{"formula": "CdInTlGeS₄", "sg": "I222", "xc": "hybrid DFT (HSE06)", "calculated minimum vertical band gap [eV]": 1.083}
{"formula": "Zr₂N₂O", "sg": "I4/mmm", "case": "+2% (100) biaxial strain", "xc": "GW (G0W0@HSE06)", "calculated minimum vertical band gap [eV]": 3.311}
{"formula": "B₂AsBi", "sg": "R3m", "case": "using the B₂AsSb cell parameters", "xc": "DFT (LDA)", "remark": "doubtful: the gap is so narrow that the bands may be crossed or inverted", "calculated minimum vertical band gap [eV]": 0.420}
{"formula": "RuO₄ (ruthenium(VIII) oxide)", "sg": "C2/c", "case": "-2% (100) biaxial strain", "xc": "GW (G0W0@r2SCAN)", "calculated minimum vertical band gap [eV]": 4.785}
{"formula": "β-cristobalite SiO2", "sg": "I-42d", "case": "+4.5% shear strain between [100] and [001]", "xc": "DFT (PBEsol)", "calculated minimum vertical band gap [eV]": 5.802, "experimental value": "unstrained SiO2 (P42/mnm): optical gap 8.75 eV (single crystal, 290 K, optical absorption threshold)"}
{"formula": "MgBaO₂", "sg": "P4/mmm", "xc": "hybrid DFT (HSE06)", "calculated minimum vertical band gap [eV]": 2.127, "shear modulus (VRH average) [GPa]": 51.40, "VRH Young's modulus [GPa]": 130.5, "second-order elastic constant C11 [GPa]": 154.8, "second-order elastic constant C12 [GPa]": 64.93, "second-order elastic constant C13 [GPa]": 58.83}
{"formula": "C₁₂H₉NOS₂", "sg": "P2₁/c", "case": "P = 2 GPa", "xc": "PBEsol+D3(BJ)", "calculated minimum vertical band gap [eV]": 2.389}
{"formula": "C22H24S2", "sg": "P-1", "case": "at 2 GPa", "xc": "GW (G0W0@r2SCAN)", "calculated minimum vertical band gap [eV]": 4.278}